Computed values

* Sb2O5 (Fdd2): r²SCAN average volume per atom 12.2 Å3/atom [measured: Sb2O5 (C2/c): volume = 11.37 Å³/atom (diffraction)]